Calculated properties

According to DFT (r2SCAN), Ga2Tl2Se3S [C2/c] has a volume of 27.7 Å³/atom.

At the r²SCAN+rVV10 level, La6SiTe7 [R3] shows a density of 6.57 g/cm³ and a cohesive energy of 5.16 eV/atom.

According to DFT (r2SCAN), Sc2CsTe2 [I4/mmm] (remark: the magnetic order is undecided) has a largest atomic moment of 0.84 μB, a magnetisation of 0.20 T, a size of the spin polarisation at Fermi level of 93 % and a lead of parallel spins over the best other order of 2 meV per magnetic atom.

According to vdW-DF-cx, Mo2WSi [P4_2/mmc] has a computed band gap of 0.00 eV.

According to DFT (r2SCAN), m-VLaO4 has a volume of 13.9 Å³/atom. As measured, VLaO4 (P21/c) has a volume of 13.91 Å³/atom (diffraction).

According to DFT (r2SCAN), AgThAsO [I4/mmm] has an energy of formation of -1.94 eV/atom.

At the DFT (r2SCAN) level, the (-111) Hf11PdO24 surface [P1] shows a surface energy of 1.49 J/m2.

At the DFT (r2SCAN) level, NiIrGe2 [C2/m] shows a shear modulus of 80 GPa and a Young's modulus of 208 GPa.